Task: estimate the PBE result for ScB5N6 [P-6m2].
Answer: density of states N(E) averaged over approximately EF ± 0.4 eV 0.114 states/eV per atom

Q: What does PBE give for a free-standing 2D crystal of TiSnS4 (under an in-plane biaxial strain of +4.8%)?
A: The E_strained − E_unstrained is 39.54 meV per atom and the mean in-plane stress (σxx + σyy)/2 (negative in compression) is 3.217 N/m.

Q: What does PBE give for gamma-CuI [F-43m]?
A: The a-axis lattice constant is 6.109 angstrom, the density is 5.547 g/cm³, the average nearest-neighbor distance is 2.645 angstrom, the distance from iodine to the closest atom in its first coordination shell is 2.645 angstrom and the longest I bond length in the first coordination shell is 2.645 angstrom.
In experiments on it, a = 6.06 Å (zincblende) and the density is 5.59 g/cm³ (marshite).

Task: estimate the PBEsol result for Hf3Ni2Si3 [Cmcm] (biaxially strained by -3% in the (001) plane).
Answer: a-axis lattice constant 3.697 angstrom, lattice constant b 9.444 angstrom, unit-cell edge length c 13.11 angstrom, density 10.70 g/cm³, average nearest-neighbor distance 2.403 angstrom and distance from nickel to the closest atom in its first coordination shell 2.214 angstrom
In experiments on Hf3Ni2Si3 (Cmcm), a = 3.831, b = 9.862, c = 13.003 Å (diffraction, on the paper's own axes). In experiments on unstrained Hf3Ni2Si3 (orthorhombic, Cmcm), the density is 9.97 g/cm³ (X-ray density, X-ray diffraction).

Task: estimate the PET-OMat-S (machine-learned potential) result for CaIrO3 [Cmcm] (biaxially strained by -1% in the (001) plane).
Answer: V/N 11.5 Å³/atom
Measurements on unstrained CaIrO3 (Cmcm) find a volume of 11.30 Å³/atom (100 K, diffraction).

Q: What does PBEsol give for SrCaSn2O6 [Fm-3m]?
A: The arithmetic mean of the Voigt and Reuss shear moduli is 90.49 GPa, the Hill-averaged Young's modulus is 228.2 GPa, the elastic modulus C11 is 313.5 GPa, the elastic modulus C12 is 81.85 GPa, the elastic modulus C44 is 76.66 GPa and the Hill-averaged Poisson ratio is 0.261.

Task: estimate the r²SCAN+rVV10 result for a sheet of CuTe.
Answer: density of states N(E) averaged over approximately EF ± 0.2 eV 0.308 states/eV per atom

Task: estimate the PBE result for TaNbO5 [Pmc2_1] (-4.5% strain along the [100] axis, no transverse cell relaxation).
Answer: hole conductivity effective mass (directional harmonic mean) 1.628 m0

Q: What does PBE give for Lu2CdSe4 [Fd-3m] (biaxially strained by +1.5% in the (110) plane)?
A: The hole conductivity effective mass (directional harmonic mean) is 0.276 m0, the E_strained − E_unstrained is 3.758 meV per atom and the mean in-plane normal stress in the tension-positive convention is 1.318 GPa.

Task: estimate the PBEsol result for MnZnO3 [R32] (biaxially strained by +1.5% in the (0001) plane) (remark: doubtful).
Answer: me* 3.12 m0

Task: estimate the rev-vdW-DF2 result for Pb2Mo3C3Sn2 [P3m1].
Answer: density of states N(E) averaged over approximately EF ± 0.2 eV 0.494 states/eV per atom

Task: estimate the PBEsol result for WAl2 [P6_3/mmc].
Answer: density of states N(E) averaged over approximately EF ± 0.4 eV 0.700 states/eV per atom